Sn3GeSi2N8 in Pm by HSE06@PBE -> theoretical widest gap in the density of states around EF 2.416 eV, theoretical energy gap between occupied and unoccupied states 2.416 eV
NaNdS2 in R-3m by r2SCAN -> largest atomic spin magnetic moment 3.002 μB
BeZn3S3Se in #160 by PBEsol -> mean atomic volume 18.7 A^3/atom
Hf2Mn in #227, Mg-for-Mn substitution, 1 out of 8 by PBEsol -> DOS within ~0.4 eV of EF 0.985 states/eV per atom
WMo2 in #69 by WC -> DOS within ~0.2 eV of EF 0.587 states/eV per atom, ⟨vF⟩ 7.261 10⁵ m/s
GaAlO3 in #161, Cd-for-Ga substitution, 1 out of 8 by PBEsol -> lattice parameter a 4.929 Å, cell length c 13.27 Å, ⟨d⟩ from the doped site to its 6 NNs 2.205 Å, volume change per atom 2.118 %
AlN in F-43m, (110) surface, 7.8 Å film by PBE -> ionization energy 5.46 eV; vs experimental value: AlN (P63mc): ionisation energy = 9.5 eV (air-exposed epitaxial film, unchanged after sputter and anneal, synchrotron ARUPS)
δ-WN in P-6m2, (11-20) surface, 7.1 Å film by r2SCAN -> E_surf 1.94 J m-2
AlSb (aluminium antimonide), (110) facet, 13.2 Å thick layer by SCAN -> theoretical band-gap energy 0.89 eV; vs experimental value: bulk AlSb (F-43m): band gap = 1.68 eV (27 K)
Hf2TiSnS8 in #8, two-dimensional (2D) nanosheet, number of layers: 1 by PBE+D3(BJ) -> ionization energy 6.34 eV
baddeleyite-type NbNO in #14, (010) facet, 5.0 Å thick layer by HSE06@PBE -> theoretical band-gap energy 2.02 eV; vs experimental value: NbNO (P21/c): optical gap = 2.1 eV (at an unstated temperature, on a film)
Cd5ZnSe6 in #146, Bi-for-Cd substitution (site 2 of 3), 1 out of 10 by AM05 (remark: doubtful: the moment doesn't fit the electron count, so bands are partly filled on this k-mesh) -> total magnetic moment per cell 0.778 μB, largest atomic spin magnetic moment 0.431 μB
WTiO4 in #14, (001) facet, 9.8 Å thick layer by PBE (remark: doubtful: it includes the strain energy of another functional's geometry) -> E_surf 0.78 J m-2
ordered CdAs1.5P0.5 in #5 by PBEsol (remark: doubtful) -> hole eff. mass (directional harmonic avg.) 0.181 mₑ
W3MoTe8 in Pm by optB86b-vdW -> DOS within ~0.4 eV of EF 0.317 states/eV per atom
In3GaSe3S in P3m1, Sb substituting for Se (site 1 of 3), 1 in 12 by PBE+D3(BJ) -> lattice parameter a 3.926 Å, cell length c 16.66 Å, ⟨d⟩ from the doped site to its 3 NNs 2.829 Å, volume change per atom 0.858 %
ordered Ca0.5Sr0.5F2 in #166, neutral F self-interstitial, supercell size: 24 atoms by PBEsol -> max. displacement of host atoms 0.137 Å
LaPt2GeSi in #129 by MACE-MPA-0 (machine-learned potential) -> heat of formation -1.05 eV/atom
Al2O3 (aluminum(III) oxide) in #160, Zn-for-Al substitution (6-fold site), 1 out of 14 by r²SCAN+rVV10 -> total magnetic moment per cell 1 μB, largest atomic spin magnetic moment 0.114 μB
Sr3GaP3 in #64, neutral missing Sr atom (7-fold site), supercell size: 28 atoms by HSEsol -> theoretical widest gap in the density of states around EF 1.326 eV, theoretical energy gap between occupied and unoccupied states 0.000 eV
GeSb2Se2Te2 in #166 by PBEsol -> DOS within ~0.4 eV of EF 0.297 states/eV per atom
Cd2ZnTe3 in P3m1, Li substituting for Zn, 1 in 4 by PBEsol -> ΔE_sub -0.23 eV
NbC in I4/mmm, neutral C vacancy, under +1.6% of biaxial strain in the (001) plane, 32-atom cell by PBE -> mean outward displacement of first-shell atoms from the defect site 0.138 Å, max. displacement of host atoms 0.149 Å
ScZnAlO4 in R3m, (11-20) surface, 6.4 Å film by PBE -> electron affinity 2.69 eV
antifluorite K2Se in Fm-3m, (111) surface, 8.6 Å film by HSE06@PBE -> electron affinity 1.12 eV
MnFeTe2 in #164, (10-10) facet, 10.6 Å thick layer by AM05 -> net spin moment 1.27 μ_B/atom
TiHf2NbO8 in #47 by PBEsol -> heat of formation -3.14 eV/atom
TaMoS4 in P-6m2 by r²SCAN+rVV10 -> DOS within ~0.4 eV of EF 0.319 states/eV per atom
ordered Sc0.5Al0.5N in #123, (110) facet, 6.5 Å thick layer by LDA -> electron affinity 2.55 eV
ordered In0.6Al0.4P in #160, (11-20) facet, 6.1 Å thick layer by PBEsol -> theoretical band-gap energy 0.70 eV; vs experimental value: In0.6Al0.4P (alloy, P63mc): band gap = 2.23 eV (nanostructure, 300 K, photoluminescence)
AgBiOTe in #129, (100) facet, 4.1 Å thick layer by PBEsol -> theoretical Eg (direct) 0.760 eV
orthorhombic perovskite magnesium metagermanate, (100) facet, 7.7 Å thick layer by PBEsol -> ionization energy 6.53 eV